compound, space group, system, method, remark, result, experiment
triclinic ordered In0.625Al0.375N, "P1, No. 1", -, PET-OMat-S (machine-learned potential), -, "E − E(C2/m order, 50% unlike pairs) -309.7 meV per atom", -
TiMoSe2S2, P-6m2, -2% biaxial strain in the (0001) plane, PBE+D3(BJ), -, density of states N(E) averaged over approximately E_F ± 0.2 eV 0.266 states/eV per atom; strain energy 9.085 meV per atom; mean in-plane stress (negative in compression) -3.653 GPa, -
monoclinic platinum palladium nickel germanide (PtPdNi2Ge4), "Pm, No. 6", "biaxially strained by +2.25% in the (001) plane, cell otherwise fixed", PBEsol, -, density of states N(E) averaged over approximately E_F ± 0.2 eV 0.317 states/eV per atom; strain energy 14.90 meV per atom; mean in-plane stress (negative in compression) 6.987 GPa, -
orthorhombic Tm-Nd-Co-In compound Tm3Nd2Co2In4, "Pbam, No. 55", -, PBE, -, formation energy -0.4 eV/atom, -
monoclinic hafnium tin oxide (HfSnO4), "P21/m, No. 11", (010) in-plane biaxial strain of -1%, PET-OMat-S (machine-learned potential), -, mean atomic volume 12 Å³ per atom, -
tetragonal scandium gallium aluminum nitride (ScGa2AlN4), "P-42m, No. 111", -, PBE, -, mean atomic volume 12 Å³ per atom, -
rhombohedral Cd4SSeTe2, "R3m, No. 160", (0001) in-plane biaxial strain of +4.5%, PBE, doubtful: the gap is so narrow that the bands may be inverted, electron band mass 0.06 mₑ, -
trigonal ordered WS1.5Se0.5, "P3m1, No. 156", -, PBE+D3(BJ), -, length of lattice vector a 3.183 Å; length of lattice vector c 12.28 Å; density 8.366 g/cm³; ⟨d_NN⟩ 2.430 Å, -
anhydrite (CaSO4), -, -, r2SCAN, -, mean atomic volume 13 Å³ per atom, volume = 12.63 Å³/atom (diffraction)
orthorhombic hafnium tungsten titanium oxide (HfWTi2O8), "Cmm2, No. 35", -, HSE06, -, net magnetization 0.2 Bohr magnetons per atom, -
tetragonal indium gallium aluminum nitride (InGa3Al2N6), "P-4m2, No. 115", -, r2SCAN, -, electron band mass 0.21 mₑ, -
Ag2Se, I4/mmm, -, r2SCAN, without LO-TO splitting, highest-frequency Γ mode without LO–TO splitting 72 1/cm, -
t-Te, -, +3.6% strain applied along the [0001] axis, PBE+D3(BJ), -, length of lattice vector a 4.244 Å; length of lattice vector c 6.188 Å; density 6.586 g/cm³; ⟨d_NN⟩ 2.926 Å; d_min(Te–first shell) 2.926 Å; longest Te–X distance (X = first-shell neighbor) 2.926 Å, "unstrained Te (hexagonal, P3121): a = 4.457, c = 5.927 Å; unstrained Te (hexagonal-rhombohedral, P3121): density = 6.24 g/cm³ (293 K)"
CsCl-type AlFe, -, (110) in-plane biaxial strain of +2%, MACE-MPA-0 (machine-learned potential), -, strain energy 8.474 meV per atom; mean in-plane stress (negative in compression) 5.403 GPa, -
cubic AlSb, -, +0.5% strain applied along the [111] axis, MACE-MPA-0 (machine-learned potential), -, mean atomic volume 30 Å³ per atom, unstrained AlSb (F-43m): volume = 28.86 Å³/atom (diffraction)
monoclinic ordered ZnSe0.75Te0.25, "Cm, No. 8", +2% strain applied along the [010] axis, PET-OMAD-S (machine-learned potential), -, mean atomic volume 24 Å³ per atom, -
Ba2TiNbO6, P4/mmm, +1% biaxial strain in the (001) plane, LDA, -, mean atomic volume 13 Å³ per atom, -
rhombohedral bismuth ruthenium oxide (BiRuO3), "R3c, No. 161", -, PET-OMat-S (machine-learned potential), -, "C44 71.79 GPa; polycrystalline Poisson's ratio ν (Hill average) 0.334; polycrystalline P-wave velocity 4.746 km s⁻¹; speed of sound (shear waves, polycrystal) 2.372 km s⁻¹; θ_D from elastic constants 342.7 K", -
cubic TiBaO3, -, "biaxially strained by +2% in the (001) plane, cell otherwise fixed", PBE, -, ⟨d_NN⟩ 2.205 Å; d_min(Ba–first shell) 2.881 Å; longest Ba–X distance (X = first-shell neighbor) 2.909 Å, -
tetragonal lithium magnesium bismuth oxide (LiMg14BiO16), "P4/mmm, No. 123", -, PBEsol, -, length of lattice vector a 8.583 Å; length of lattice vector c 4.317 Å; density 4.241 g/cm³; ⟨d_NN⟩ 2.054 Å, -
orthorhombic calcium zirconium titanium oxide (Ca2ZrTiO6), "Pmm2, No. 25", -, PBE, doubtful, length of lattice vector c 4.583 Å, -
GaAlP2, P-4m2, -, r2SCAN+D3(BJ), -, θ_D from elastic constants 493.8 K, -
tetragonal copper bismuth telluride (CuBiTe2), "P-4m2, No. 115", -, PBE+D3(BJ), -, mean atomic volume 29 Å³ per atom, -
InBi2SbTe6, -, "atomically thin sheet, under an in-plane biaxial strain of +2%", PBE, doubtful, ionization energy 5.3 eV, -
stishovite (SiO2), -, -, PBE, -, incompressibility 270 GPa, bulk modulus = 314 GPa (stishovite)
rhombohedral ordered Mg0.5Zn0.5O, "R-3m, No. 166", (0001) in-plane biaxial strain of -2%, PBE, -, ε(0) 16, -
CrN, P63/mmc, -, PBE+SOC, -, theoretical energy band gap 0.0 eV, -
SrCaC2O6, Pmc21, +2.25% biaxial strain in the (001) plane, r2SCAN+D4, doubtful, hole effective mass (harmonic mean over directions) 3.737 mₑ, -
orthorhombic lanthanum iron oxide (LaFeO3), "Imma, No. 74", -, PBEsol, -, net magnetization 0.6 Bohr magnetons per atom, "LaFeO3 (orthorhombic perovskite, Pnma): saturation moment per atom = 0.0088 μB (single crystal, in a saturating field, weak ferromagnetic moment of canted antiferromagnet, bulk)"
hexagonal Pt6Si2Ge, "P-6, No. 174", -, PET-OMat-S (machine-learned potential), -, Voigt–Reuss–Hill shear modulus 38.39 GPa; Hill Young's modulus E_H 108.0 GPa; C11 251.4 GPa; C12 208.2 GPa; C13 156.6 GPa; C33 216.8 GPa, -
Hf2TiMoN4, P4mm, at 6 GPa, r2SCAN, -, mean atomic volume 11 Å³ per atom, -
1T-HfSe2, "P-3m1, No. 164", -, PBE+D3(BJ), -, mean atomic volume 24 Å³ per atom, -